Simulation summary

tetragonal WSi2 (I4/mmm) was studied in r²SCAN+D3, where its bulk elastic modulus equals 243 GPa. Measurements on it find a bulk modulus of 222 GPa.

Within HSE06+D3, TiCo2Si (#225) is found to have a formation energy from the elements of -0.82 eV per atom. Measurements on TiCo2Si (Fm-3m) find a formation enthalpy of -0.636 eV per atom (give or take 0.018, at 298 K, by direct synthesis calorimetry).

211 MAX phase vanadium aluminum carbide was studied in r²SCAN+rVV10, where its longitudinal wave velocity v_l equals 8.70 km s⁻¹, its S-wave velocity V_S equals 5.31 km s⁻¹ and its θ_D equals 767 K. Experimentally, V2AlC (P63/mmc) has a longitudinal speed of sound of 7.989 km/s (polycrystal, ultrasonic speeds of sound), a transverse speed of sound of 4.91 km/s (by ultrasonic pulse echo, on a polycrystal) and a Debye temperature of 681 K (211 MAX phase, calorimetric).

orthorhombic strontium plumbate (#62) was studied in vdW-DF3-opt2, where its atomic volume equals 15.0 Å³ per atom. Measurements on SrPbO3 (Pnma) find a volume of 14.54 Å³/atom (diffraction).

Within B3LYP, Pr2Te4O11 (#15) (structure relaxed at the r²SCAN level) (remark: 4f levels left out) is found to have a calculated E_g (direct) of 5.27 eV.

Within LAK, cubic indium phosphide (#216) is found to have a bulk elastic modulus of 67 GPa. As measured, InP (F-43m) has a bulk modulus of 71.1 GPa (zincblende, 300 K, derived from measured elastic constants, ultrasonic wave velocity).

Within HSE06+D3, sodium metasilicate (#36) is found to have a calculated E_g (direct) of 6.25 eV.

Pt3Co (#221) was studied in HSEsol, where its effective isotropic shear modulus μ equals 99.5 GPa, its polycrystalline Young's modulus E equals 264 GPa, its Poisson's ratio of a randomly oriented polycrystal equals 0.326, its single-crystal elastic constant C11 equals 343 GPa, its single-crystal elastic constant C12 equals 206 GPa and its single-crystal elastic constant C13 equals 206 GPa. As measured, it has a C11 of 297 GPa (L12 ordered (Cu3Au type), single crystal, 300 K, inelastic neutron scattering).

Within r²SCAN0, cubic BaZrO3 (Pm-3m) (on the r2SCAN structure) is found to have a calculated E_g of 5.83 eV. Measurements on it find a band gap of 4.97 eV (powder, 295 K, diffuse reflectance).

CdSiO3 (P21/c) was studied in MS2, where its calculated E_g equals 2.91 eV. Measurements on it find a band gap of 5.1 eV (powder, 10 K, synchrotron UV-VUV luminescence excitation edge).

Within LDA, β-lithium aluminide is found to have a formation energy from the elements of -0.20 eV per atom. In experiments on LiAl (Fd-3m), the formation enthalpy is -48.6 kJ/mol (experimental value quoted from Barin's thermochemical tables).

CaF2-type cobalt disilicide was studied in rVV10, where its atomic volume equals 13.1 Å³ per atom. When CoSi2 (Fm-3m) is measured, the volume is 12.87 Å³/atom (diffraction).

thio-LISICON Li4GeS4 (structure relaxed at the r²SCAN level) was studied in an optimally tuned hybrid with spin-orbit coupling, where its calculated E_g equals 4.64 eV. As measured, it has a band gap of 4.13 eV (orthorhombic).

Within PBEsol, at 300 K with vibrations, on the crystal relaxed again in that, lead fluoride (#225) is found to have an atomic volume of 17.6 Å³ per atom. Measurements on it find a volume of 18.02 Å³/atom (diffraction).

β-uranium trioxide (#4) was studied in BLYP (remark: it relaxed far from the starting structure), where its formation energy from the elements equals -3.16 eV per atom. As measured, it has a formation enthalpy of -1220.3 kJ/mol (β, 298.15 K, solution calorimetry).

Within PBE, AgI (F-43m) is found to have a cell length a of 6.628 Å. In experiments on AgI (F-43m), a = 6.486 Å (zincblende, 300 K).

Within MACE-MPA-0 (a learned potential that was trained on PBE), at its own relaxed structure and not DFT's, L12 Pd3Fe is found to have a formation energy from the elements of -0.10 eV per atom. In the lab, it shows a formation enthalpy of -63.99 kJ/mol (high-temperature direct synthesis calorimetry).

Within B3LYP, terbium tetraboride (#127) is found to have a bulk elastic modulus of 180 GPa. As measured, it has a bulk modulus of 176.1 GPa (powder, 295 K, diamond-cell XRD to 10 GPa).

NiTiSb (#216) was studied in r²SCAN+rVV10, where its atomic volume equals 17.1 Å³ per atom. In experiments on it, the volume is 16.92 Å³/atom (diffraction).

rock-salt potassium bromide was studied in optB88-vdW, where its formation energy from the elements equals -1.87 eV per atom. In experiments on it, the formation enthalpy is -393.9 kJ/mol (compiled standard enthalpy).

CdSiP2 (I-42d) was studied in PBE, where its atomic volume equals 21.6 Å³ per atom.

lanthanum hexaboride (#221) was studied in r²SCAN, where its E_coh equals 6.50 eV per atom. Experimentally, it has a cohesive energy of 6.249 eV per atom (atomisation enthalpy at 298 K, laser-induced fluorescence).

Within PBE+D3, rock-salt barium sulfide is found to have a formation energy from the elements of -2.21 eV per atom. Experimentally, it has a formation enthalpy of -464 kJ/mol (298 K).

Mg2EuSb2 (#164) was studied in PBE+D3, where its atomic volume equals 28.2 Å³ per atom. In the lab, it shows a volume of 29.49 Å³/atom (diffraction).